r2SCAN+D3(BJ) predicts that the Ge_N defect (4-fold site) in N2H3I3 (P21/m, no. 11) (1 in 8) has a unit-cell edge length a of 6.569 Å, a unit cell dimension b of 7.858 Å, a unit-cell edge length c of 7.221 Å, a doped-site bond distance d_avg, averaged over the 4 nearest neighbours of 2.544 Å and a volume change per atom of 12.55 %.

PBEsol gives the YSeF(101) surface (P4/nmm, no. 129) (10.1 Å film) an electron affinity χ of 3.30 eV.

HSE06 gives Pb2SrCaTe4 (P2/m) an orientationally averaged effective hole mass (harmonic average) of 0.324 m_0.

HISS gives the (010) surface of lanthanum copper fluoride LaCu2F6 (C2/m, no. 12) (8.1 Å film) a calculated band-gap energy of 1.42 eV.

SOGGA11 gives RuSn2 (I4/mcm) a DOS near E_F (about ±0.4 eV) of 0.645 states/eV per atom.

HSE06 predicts that the (101) surface of Sc-Zr-Ga compound Sc2ZrGa2 (P4/mbm, no. 127) (12.3 Å film) has a calculated band-gap energy of 0.00 eV.

AM05 gives the (100) surface of strontium palladium silicide SrPd2Si2 (I4/mmm, no. 139) (8.5 Å film) (remark: doubtful: it includes the strain energy of another functional's geometry) a surface energy γ of 1.20 J/m².

r2SCAN gives the (100) surface of V-Ni compound V8Ni (I4/mmm, no. 139) (13.0 Å film) (remark: doubtful: the cells may be in different spin or electronic states, so their differences needn't come from the stated change) a DOS near E_F (about ±0.2 eV) of 1.039 states/eV per atom.

revM11 gives the P_O defect in calcium scandium oxide CaSc2O4 (I41/amd, no. 141) (1 in 16) a calculated largest eigenvalue gap in the neighborhood of the Fermi level of 3.315 eV, a calculated highest occupied to lowest unoccupied eigenvalue gap of 0.000 eV, a total magnetic moment per cell of 1 μB and a maximum site-projected spin moment of 0.374 μB.

PBEsol gives the (010) surface of Cr-Ru compound CrRu5 (Cm, no. 8) (6.7 Å film) (remark: doubtful) a mean distance to the closest neighbouring atom of 2.496 Å, a slab thickness between the outermost nuclei of 5.188 Å and a minimum interatomic distance of 2.412 Å.

HSE06 predicts that the V_O[0] defect (next to 6 Zn) in cadmium zinc oxide CdZn5O6 (C2/m, no. 12) (24-atom cell) has a calculated largest eigenvalue gap in the neighborhood of the Fermi level of 1.271 eV and a calculated highest occupied to lowest unoccupied eigenvalue gap of 1.271 eV.

BEEF-vdW gives the Zr-Ti-Pd compound ZrTiPd (P4/nmm, no. 129) a DOS near E_F (about ±0.2 eV) of 0.936 states/eV per atom.

LDA gives the tin lead oxide Sn3Pb3O8 (Pm, no. 6) (remark: doubtful: it includes the strain energy of another functional's geometry) an E_form of -1.29 eV/atom.

LDA gives the (110) surface of scandium niobium oxide ScNbO4 (C2/m, no. 12) (11.1 Å film) (remark: doubtful: it includes the strain energy of another functional's geometry) a surface energy γ of 0.88 J/m².

MACE-MPA-0 (machine-learned potential) gives the N_C defect in titanium tantalum carbide TiTa2C2 (C2/c, no. 15) (1 in 12) a substitution energy of -1.17 eV.

TM predicts that Ti8Al3 (C2/m) has a DOS near E_F (about ±0.4 eV) of 1.064 states/eV per atom.

r2SCAN+rVV10 predicts that the V_N[0] defect in lithium gold nitride Li7AuN2 (Cmmm, no. 65) (40-atom cell, from the pure elements) (remark: doubtful) has a defect formation energy of 1.70 eV.

r2SCAN+rVV10 predicts that the V_Si[0] defect in hafnium nickel silicide Hf2NiSi2 (P4/mbm, no. 127) (30-atom cell, from the pure elements) (remark: doubtful: it includes the strain energy of another functional's geometry) has a defect formation energy of 2.71 eV.

HSE06 gives Y substituting for Ba in cubic BaZrO3 (Pm-3m) (1 in 8) a calculated largest eigenvalue gap in the neighborhood of the Fermi level of 4.847 eV and a calculated highest occupied to lowest unoccupied eigenvalue gap of 0.000 eV. Experiment gives undoped BaZrO3 (cubic perovskite, Pm-3m) a band gap of 4.74 eV (UV-visible transmittance).

WC predicts that the V_Sc[0] defect (11-fold site) in Sc-Rh-Ni compound Sc4RhNi2 (R-3m, no. 166) (28-atom cell) has a DOS near E_F (about ±0.4 eV) of 0.681 states/eV per atom.

HSE03 predicts that the (010) surface of MgHgSe2 (Cm) (4.3 Å film) has a calculated band-gap energy of 2.61 eV.

mBEEF gives the V_P[0] defect (site 4 of 4) in In5Ga2P4As3 (Cm, no. 8) (42-atom cell, from the pure elements) (remark: doubtful: it includes the strain energy of another functional's geometry) a defect formation energy of 3.01 eV.

r2SCAN predicts that the Ga_Cd defect in Cd-Bi compound CdBi2 (I4122, no. 98) (1 in 8) has a DOS near E_F (about ±0.4 eV) of 0.154 states/eV per atom.

PBEsol gives the Ba-Al compound Ba7Al13 (P-3m1, no. 164) a unit-cell edge length a of 5.955 Å and a unit-cell edge length c of 16.98 Å. Experimentally, it has a = 6.06 Å (trigonal, listed as BaAl2, stoichiometry later revised to Ba7Al13).